First-principles data

Calculations on PdMnO2 (#166) (in the PdCoO2 lattice) with PBEsol+SOC yield a magnetic moment per atom of 0.5 Bohr magnetons per atom.

Calculations on TiTaAgAl (#47) with DFT-PBEsol (remark: doubtful: it relaxed to a cell whose proportions differ from the given one's by over 8%) yield a volume per atom of 16 Å³ per atom.

Calculations on HfAuAl (#194) with DFT-r2SCAN yield a crystal density of 12.43 g cm⁻³, a mean nearest-neighbour (NN) spacing of 2.706 Å, a lattice parameter along the a axis of 4.427 Å, a c of 6.336 Å and an average distance from the Hf site to its 14 nearest neighbors of 3.030 Å.

With DFT-PBEsol, we obtain for post-perovskite CaSnO3 (+2% [100] uniaxial strain, lateral dimensions fixed) an energy difference ΔE with respect to the unstrained lattice of 4.980 meV per atom and a uniaxial tensile stress (negative in compression) of 6.442 GPa.

Calculations on Ba2TiSnS6 (#225) with DFT-PBEsol (remark: without LO-TO splitting) yield a maximum zone-center phonon frequency (no LO-TO splitting) of 412 cm⁻¹.

With DFT-PBEsol, we obtain for Fe2BiSbO8 (Immm) (+1.6% uniaxial strain along [100]) a magnetic moment per atom of 0.0 Bohr magnetons per atom.

Calculations on WRu2Cu (#40) with MACE-MPA-0 (machine-learned potential) (remark: without LO-TO splitting) yield a maximum zone-center phonon frequency (no LO-TO splitting) of 206 cm⁻¹.

Calculations on MgSnPAs (#24) with PET-OMAD-S (machine-learned potential) yield a modulus of rigidity (Hill average) of 22.71 GPa, a VRH-averaged elastic modulus E of 59.56 GPa, a Poisson's ratio (Voigt–Reuss–Hill average) of 0.311, a longitudinal acoustic velocity (polycrystalline average) of 4.577 km s⁻¹, a polycrystalline shear wave velocity of 2.396 km s⁻¹ and a Debye characteristic temperature from elastic data of 268.9 K.

With HISS+SOC, we obtain for Zn4CuGaAs (#123) a density of electronic states g(E) within roughly 0.2 eV on either side of the Fermi level of 0.282 states/eV per atom.

Calculations on VPd3 (#221) (+2.25% [111] uniaxial strain, lateral dimensions fixed) with DFT-PBEsol (remark: not the ground state) yield a lowest optical phonon frequency at Γ (imaginary shown as negative) of 128.4 cm⁻¹.

With DFT (LDA), we obtain for Cl (R-3m) a volume per atom of 25 Å³ per atom. Experimentally, Cl (Cmce) has a volume of 28.86 Å³/atom (113 K, diffraction).

Calculations on AgCuCdSnSeS3 (#1) ((010)-plane biaxial strain: -1.5%) with HISS yield a volume per atom of 23 Å³ per atom.